Simulation summary

Al4CuRh3 [Pmmm, No. 47] was studied in TM, where its atomic volume equals 13.1 Å^3/atom. Within PET-OMAD-S (machine-learned potential), cadmium hafnate (CdHfO3) [R-3, No. 148] (+1.6% biaxial strain parallel to (10-10)) is found to have an atomic volume of 13.2 Å^3/atom. FePt2Cu [P4/mmm] was studied in optB88-vdW, where its atomic volume equals 13.9 Å^3/atom. Within DFT-LDA, As2F2O6Zr [P-3m1, No. 164] (under an applied pressure of 6 GPa) is found to have an atomic volume of 11.6 Å^3/atom. lanthanum oxyselenide (La2O2Se) [P-3m1, No. 164] was studied in DFT-LDA, where its atomic volume equals 19.7 Å^3/atom. Measurements on La2O2Se (P-3m1) find a volume of 20.44 Å³/atom (diffraction). SrScAgSe3 [Cmcm] was studied in GGA-PBEsol, where its atomic volume equals 23.1 Å^3/atom. NiTi2W [P4/mmm, No. 123] was studied in r2SCAN-L, where its atomic volume equals 14.8 Å^3/atom. ClCsLi2Se [I4mm, No. 107] was studied in vdW-DF2, where its atomic volume equals 27.0 Å^3/atom. Within DFT-LDA, AlAs2Ga2P [I-4m2, No. 119] is found to have an atomic volume of 21.6 Å^3/atom. Within r²SCAN, Hf3Pd2Ti [P4mm, No. 99] (-2.4% biaxial strain parallel to (001)) is found to have an atomic volume of 18.3 Å^3/atom. MgScIrGe [F-43m] was studied in GGA-PBEsol, where its atomic volume equals 15.7 Å^3/atom. Within WC, CMo2 [P-3m1, No. 164] is found to have an atomic volume of 12.4 Å^3/atom. K2NbO6Ta [Imm2, No. 44] was studied in WC, where its atomic volume equals 12.7 Å^3/atom. AuHNaPS4 [P1, No. 1] was studied in optPBE-vdW, where its atomic volume equals 23.2 Å^3/atom. SSe2TeZn4 [Pmm2, No. 25] was studied in MACE-MPA-0+D3(BJ) (machine-learned potential), where its atomic volume equals 23.3 Å^3/atom. Ba2BrO3Tl [P4/nmm, No. 129] was studied in r²SCAN, where its atomic volume equals 21.2 Å^3/atom. CrS4Sc2 [C2/m, No. 12] was studied in r²SCAN, where its atomic volume equals 20.0 Å^3/atom. GaB4P5 [R3m] was studied in HISS, where its atomic volume equals 13.0 Å^3/atom. AlIn4N2Sb3 [R3m, No. 160] was studied in GGA-PBEsol, where its atomic volume equals 24.8 Å^3/atom. AgTaZr [P4/nmm, No. 129] was studied in HSEsol, where its atomic volume equals 18.7 Å^3/atom. InLaSnZn [Pmmm, No. 47] was studied in r²SCAN, where its atomic volume equals 25.4 Å^3/atom. Within r²SCAN, AsGeO6V [P312, No. 149] is found to have an atomic volume of 11.0 Å^3/atom. Nb2PdSi2 [Immm, No. 71] was studied in GGA-PBEsol, where its atomic volume equals 15.0 Å^3/atom. Within SOGGA11, HfCr5Ga2 [P-4m2] is found to have an atomic volume of 14.1 Å^3/atom.